formula & symmetry & case & theory & remark & result & observed \\
\hline
SrAu4Sb & F-43m & - & PBEsol & - & density of states within about 0.2 eV of the Fermi level 0.340 states/eV per atom; shear modulus (Hill average) 26.08 GPa; Young's modulus (Hill average) 72.30 GPa; elastic constant C11 134.8 GPa; elastic constant C12 91.05 GPa; elastic constant C44 29.35 GPa & - \\
PdAg & Pm-3m & - & r2SCAN & doubtful: the average over energy may be far from the value at the Fermi level itself, and can even change the other way & density of states within about 0.2 eV of the Fermi level 0.477 states/eV per atom & - \\
PbAuTeF & P4/nmm & at 6 GPa & MGGAC & - & theoretical smallest direct gap 1.520 eV & - \\
ordered Cd0.25Zn0.75Se & R3m & -2.4% biaxial strain in the (11-20) plane & evGW0@r2SCAN & - & theoretical band gap 2.1 eV & Cd0.25Zn0.75Se (alloy, F-43m): band gap = 2.46 eV (film, 15 K, photoluminescence) \\
Ni5MnP & P4/mmm & - & HSE06 & - & magnetic moment 0.9 μB/atom & - \\
ordered Hf0.75Ti0.25Se2 & P1 & - & r2SCAN & - & formation energy -1.3 eV/atom & - \\
Cu4AuZr & P6/mmm & - & PBEsol & - & volume 14 Å³/atom & - \\
AgYNa2I2Br4 & P1 & - & r2SCAN & - & formation energy -1.7 eV/atom & - \\
ordered PdIn0.25Ga0.75Sn & P-43m & - & HSE06 & - & formation energy -0.5 eV/atom & - \\
WTa5 & P4/mmm & - & LDA & - & density of states within about 0.2 eV of the Fermi level 1.163 states/eV per atom & - \\
ordered Cd0.2Mg0.8O & I-4m2 & - & HSE06 & - & electron effective mass 0.41 m_e & - \\
ordered Mo0.75W0.25N & P-6m2 & - & rMS-RPBEl & - & density of states within about 0.4 eV of the Fermi level 0.523 states/eV per atom & - \\
Bi2AuNi & P-3m1 & - & HSE06 & - & density of states within about 0.2 eV of the Fermi level 0.342 states/eV per atom & - \\
Al5N4As & I-4m2 & - & PET-OMAD-S (machine-learned potential) & - & volume 12 Å³/atom & - \\
ZnCdMgTe3 & Cm & - & PBEsol & - & volume 32 Å³/atom & - \\
Sn2Au & Pnnm & +4.5% biaxial strain in the (010) plane & rev-vdW-DF2 & doubtful & energy relative to the unstrained cell 7.127 meV/atom & - \\
La2CdN2 & I4/mmm & - & PBEsol & - & density of states within about 0.2 eV of the Fermi level 0.284 states/eV per atom; shear modulus (Hill average) 58.39 GPa; Young's modulus (Hill average) 145.9 GPa; elastic constant C11 174.5 GPa; elastic constant C12 79.25 GPa; elastic constant C13 61.81 GPa & - \\
AlZnNO & Pmc21 & - & HSE06 & - & theoretical smallest direct gap 3.877 eV & - \\
ordered CdS0.25Te0.375Se0.375 & P1 & - & SevenNet-l3i5 (machine-learned potential) & - & formation energy -0.6 eV/atom & - \\
PdTl2Cl3Br & Amm2 & +0.8% uniaxial strain along [001] & PBEsol & - & lowest optical phonon at the zone centre (negative if imaginary) 33.01 cm⁻¹; mean electronic relative permittivity 4.281; long-wavelength refractive index (mean over directions) 2.069 & - \\
HfBa6O8 & Fm-3m & - & PBEsol & - & volume 20 Å³/atom & - \\
ScIn3O6 & R3 & - & PBEsol & - & electron effective mass 0.27 m_e & - \\
V2In & I4/mmm & -1% biaxial strain in the (001) plane & PBEsol & - & volume 15 Å³/atom & - \\
Cd2CaCs2Se4 & C2/m & -3% biaxial strain in the (010) plane, other dimensions held & PBEsol & without LO-TO splitting & highest zone-center phonon 221 cm-1 & - \\
Ta4Mo & R-3m & +2.25% uniaxial strain along [11-20], other dimensions held & r2SCAN & without LO-TO splitting & highest zone-center phonon 205 cm-1 & - \\
In2BNAs2 & Cm & - & LDA & - & volume 18 Å³/atom & - \\
MgH4O2Br2 & C2/m & - & LDA & doubtful: it includes the strain energy of another functional's geometry & formation energy -1.5 eV/atom & - \\
Ag3AsSe4 & P-43m & -2.4% biaxial strain in the (111) plane, other dimensions held & PBEsol & doubtful & density of states within about 0.2 eV of the Fermi level 0.438 states/eV per atom & - \\
CdPb2S3 & Immm & +4.5% biaxial strain in the (001) plane, other dimensions held & PET-MAD-S 1.6 (machine-learned potential) & - & lowest optical phonon at the zone centre (negative if imaginary) -83.74 cm⁻¹ & - \\
RuW3 & Pm-3n & - & r2SCAN & - & density 17.46 g/cm³; mean distance to the nearest neighbour 2.568 Å; lattice constant a 4.988 Å; mean distance from the W site to its 14 nearest neighbours 2.898 Å & - \\
AgRu4MoNb2 & P4/mmm & - & HSE06 & - & volume 15 Å³/atom & - \\
InZr2Mg & Fmmm & - & vdW-DF2 & - & volume 23 Å³/atom & - \\